Calculated properties

According to r²SCAN+rVV10, Ga2GeTe4 (space group C2) has a computed band gap of 0.55 eV.
According to HSE06, NdCu2O4 (space group C2/c) (remark: 4f levels left out) has a computed band gap of 1.83 eV.
According to r²SCAN, CuGe2O5 (space group P2/m) has a computed band gap of 0.71 eV.
According to r²SCAN, Nb8Si (space group Cmcm) has a computed band gap of 0.00 eV.
At the r²SCAN+rVV10 level, Cu2As (space group Fm-3m) (no spin) shows a computed band gap of 0.00 eV.
Experiment gives LaIrSi (P213) a band gap of 0 eV (a metal, no gap). At the r²SCAN+rVV10 level, LaIrSi (space group P4/nmm) shows a computed band gap of 0.00 eV.
According to r²SCAN, Th5IrGa3P3 (space group P3m1) has a computed band gap of 0.00 eV.
At the r²SCAN level, CoNb8N9 (space group P-6m2) shows a computed band gap of 0.00 eV.
According to r²SCAN+rVV10, CaAuSb (space group P63mc) has a computed band gap of 0.00 eV.
At the r²SCAN+U level, Y2FeMoO6 (space group R3) shows a computed band gap of 1.74 eV.
At the r²SCAN level, Ca3ZrO5 (space group Pm) shows a computed band gap of 3.88 eV.
According to r²SCAN+rVV10, La2FeTe4 (space group C2) has a computed band gap of 0.60 eV.
At the r²SCAN+U level, Fe3OF7 (space group P2/m) shows a computed band gap of 3.03 eV.
According to r²SCAN, Sr3ScInSb4 (space group C2) has a computed band gap of 1.17 eV.
At the r²SCAN level, CaNi3Se4 (space group Imm2) shows a computed band gap of 0.00 eV.
At the r²SCAN level, TaMn (space group P4/nmm) shows a computed band gap of 0.00 eV.
At the HSE06 level, Li4SeO5 (space group C2/c) shows a computed band gap of 4.81 eV.
According to HSE06, Rb2CuPd2S4 (space group C2/m) has a computed band gap of 1.57 eV.
According to an optimally tuned hybrid, post-aragonite CaCO3 has a computed band gap of 8.02 eV.
According to r²SCAN, SrMgIn2O5 (space group Cmcm) has a computed band gap of 2.80 eV.
Measurements on CdTe (F-43m) find a band gap of 1.44 eV (298 K). At the HSE06+D3 level, CdTe (space group Pnnm) shows a computed band gap of 1.63 eV.
At the HSE06 level, NaCu3Te2 (space group R3m) shows a computed band gap of 1.01 eV.
According to r²SCAN+rVV10, MgWMo2Se6 (space group P-1) has a computed band gap of 0.31 eV.
At the HSE06 level, Tl2RaGeTe4 (space group I-42m) shows a computed band gap of 0.92 eV.